Simulation summary

Mo5Ti2(100) [No. 12], 9.8 Å thick / PBE / density of states within about 0.2 eV of the Fermi level: 0.934 states/eV per atom
GeGaSbTe4 [No. 160], atomically thin sheet, 1L / LDA / density of states within about 0.2 eV of the Fermi level: 0.423 states/eV per atom
Cu2SrSb2(110) [No. 129], 4.5 Å thick / r2SCAN / density of states within about 0.2 eV of the Fermi level: 0.374 states/eV per atom
bcc Fe [Im-3m] / LDA / density of states within about 0.2 eV of the Fermi level: 1.028 states/eV per atom / mean Fermi velocity: 3.953 10⁵ m/s / spin polarisation near the Fermi level: 42.82 % / largest spin moment on one atom: 2.108 μB [lab value: ordered moment = 2.2 μB (for Fe, by neutron scattering)]
Ni2Al3, thin film exposing the (0001) face, ~10 Å thick, outermost Al replaced by Pt / PBEsol / density of states within about 0.2 eV of the Fermi level: 0.524 states/eV per atom
YInN2 [P4/mmm] / PBE (remark: doubtful) / density of states within about 0.2 eV of the Fermi level: 0.034 states/eV per atom
L11 NiCu [R-3m], (11-20) surface, 3.8 Å film / PBE (remark: doubtful) / density of states within about 0.2 eV of the Fermi level: 1.021 states/eV per atom
titanium dioxide (TiO2), thin film exposing the (110) face, ~8 Å thick, outermost O replaced by Se / PBE / density of states within about 0.2 eV of the Fermi level: 0.587 states/eV per atom / spin polarisation near the Fermi level: 59.96 % / largest spin moment on one atom: 0.450 μB